Computed values

Q: What does PBEsol give for zinc blende copper(I) bromide (remark: without LO-TO splitting)?
A: The ω_max(Γ) is 144 cm^-1.
In experiments on CuBr (F-43m), the highest zone-centre phonon is 135 cm⁻¹ (77 K, inelastic neutron scattering).

Task: estimate the PBE result for K6ZnSe4 (P63mc, #186) (+1.5% equibiaxial strain in (0001), other strain components zero).
Answer: directionally averaged hole effective mass (harmonic mean) 1.042 m_0, strain energy 2.005 meV atom⁻¹ and mean in-plane stress (negative in compression) 0.670 GPa

Task: estimate the revTPSS result for HgCr2S4 (mercury chromium sulfide) (Fd-3m, #227) (remark: doubtful).
Answer: average DOS within approximately ±0.4 eV of the Fermi level 0.035 states/eV per atom and spin polarisation of the electronic states near the Fermi level 42.53 %

Task: estimate the HSE06@PBE result for MgCd2Te3 (P3m1, #156) (uniaxial [11-20] strain of +2.4%, laterally clamped).
Answer: computed electronic band gap 1.68 eV

Q: What does PBE give for SrSnHf2O6 (P4/mmm, #123) (remark: doubtful: it includes the strain energy of another functional's geometry)?
A: The E_f is -2.95 eV/atom.

Task: estimate the LDA result for Si6C5Ge (P3m1, #156).
Answer: volume 11.8 Å3/atom

Task: estimate the PET-OMat-S (machine-learned potential) result for SiO2 (P6222) (+0.5% uniaxial strain along [0001]).
Answer: volume 14.0 Å3/atom
As measured, unstrained SiO2 (P6222) has a volume of 13.23 Å³/atom (diffraction).

Task: estimate the revPBE result for half-Heusler TiCoSb (F-43m) (-2% biaxial strain in the (111) plane) (remark: doubtful).
Answer: mean in-plane stress (negative in compression) -4.997 GPa

Q: What does PBEsol+D3 give for BPS4 (boron thiophosphate) (I222, #23) (+3.6% (001) biaxial strain)?
A: The volume is 20.9 Å3/atom.
In experiments on unstrained BPS4 (I222), the volume is 22.15 Å³/atom (diffraction).

Q: What does HSE06 give for Pb3CdSSe3 (R3m, #160) (+2% (0001) biaxial strain)?
A: The computed electronic band gap is 0.87 eV.

Q: What does PBEsol give for LiTaO3 (Cmcm)?
A: The ε(0) is 8.4.
Experiment gives LiTaO3 (R3c) a static permittivity of 47 (298 K).

Task: estimate the PBE result for Hg2SSe (P3m1, #156) (+1.2% (0001) biaxial strain).
Answer: lattice parameter a 4.380 angstrom, c-axis length 21.05 angstrom, crystallographic density Dx 7.299 g cm⁻³, mean nearest-neighbour distance 2.641 angstrom, smallest first-neighbour distance of mercury 2.597 angstrom and longest Hg–X distance (X = first-shell neighbor) 2.722 angstrom

Q: What does r2SCAN give for HgZn3S2Se2 (P3m1, #156)?
A: The stiffness matrix element C33 is 128.9 GPa, the stiffness matrix element C44 is 21.47 GPa, the ν_VRH is 0.326, the polycrystalline longitudinal elastic wave velocity vl is 4.194 km/s, the vt (polycrystal) is 2.131 km/s and the θD^el is 251.4 K.

Q: What does rev-vdW-DF2 give for In2GaP3 (Imm2)?
A: The computed lowest direct bandgap is 0.516 eV.

Q: What does WC give for Pt3NiGeSi3 (Pm)?
A: The average DOS within approximately ±0.2 eV of the Fermi level is 0.272 states/eV per atom.

Task: estimate the PBE result for a sheet of SbVSe4 (on the lattice of SbNbSe4) (remark: doubtful).
Answer: net spin moment 0.14 μB per atom

Q: What does PBE give for PtAgCu4 (Pm) (-0.5% biaxial strain in the (001) plane)?
A: The computed electronic band gap is 0.00 eV.

Q: What does PBEsol give for AuBe (P213, #198)?
A: The volume is 12.8 Å3/atom.
Measurements on it find a volume of 12.71 Å³/atom (diffraction).

Task: estimate the PW91 result for Lu2Ni12P7 (P-6, #174) (+4.5% (0001) biaxial strain).
Answer: computed electronic band gap 0.00 eV

Task: estimate the r2SCAN result for LaLuIn2O6 (I-42m) (on the lattice of LaLuSc2O6).
Answer: computed lowest direct bandgap 3.159 eV

Q: What does PBE give for LiCaAgAl (F-43m, #216)?
A: The E_f is -0.17 eV/atom.

Q: What does PBEsol give for InGa3P3As (Cm, #8) (-2% (001) biaxial strain)?
A: The directionally averaged hole effective mass (harmonic mean) is 0.165 m_0, the strain energy is 8.069 meV atom⁻¹ and the mean in-plane stress (negative in compression) is -2.913 GPa.

Q: What does PBE give for Co3Ag (P-6m2, #187) (in the Co3Pd lattice)?
A: The net spin moment is 1.17 μB per atom.

Task: estimate the PBE+U result for Eu2Co12Si7 (P-6, #174).
Answer: E_f -0.43 eV/atom

Task: estimate the RPBE result for MgZn6O7 (Cm, #8) (+1.5% equibiaxial strain in (001), other strain components zero).
Answer: computed electronic band gap 1.19 eV

Task: estimate the PET-OMAD-S (machine-learned potential) result for SnGe5N8 (Pm, #6) (+3.6% [001]/[010] shear strain).
Answer: strain energy 2.843 meV atom⁻¹ and shear stress 2.039 GPa

Q: What does MACE-MPA-0 (machine-learned potential) give for AlBiO4 (I-4)?
A: The E_f is -1.63 eV/atom.

Task: estimate the PBE result for γ-TiCu (P4/nmm) (at 1.5 GPa).
Answer: min. optical phonon freq. at Γ (imag. as negative) 175.9 cm^-1

Q: What does r2SCAN give for Ba3ZrTi2O9 (Pmm2, #25) (+1.12% [100]/[010] shear strain) (remark: doubtful: the cell may not be fully relaxed)?
A: The directionally averaged hole effective mass (harmonic mean) is 1.348 m_0, the strain energy is 0.589 meV atom⁻¹ and the shear stress is 1.245 GPa.

Q: What does PBEsol give for Sr2ZrTiO6 (P4/mmm, #123)?
A: The crystallographic density Dx is 5.272 g cm⁻³, the mean nearest-neighbour distance is 2.140 angstrom, the lattice parameter a is 5.658 angstrom, the c-axis length is 4.037 angstrom and the ⟨d⟩ from the Sr site to its 12 NNs is 2.838 angstrom.

Q: What does HSE06@PBE give for ZrSi5N8 (I-4, #82)?
A: The computed electronic band gap is 4.73 eV.

Q: What does rev-vdW-DF2 give for WMoS2Se2 (P-6m2, #187) (+0.5% (0001) biaxial strain)?
A: The strain energy is 0.761 meV atom⁻¹ and the mean in-plane stress (negative in compression) is 1.225 GPa.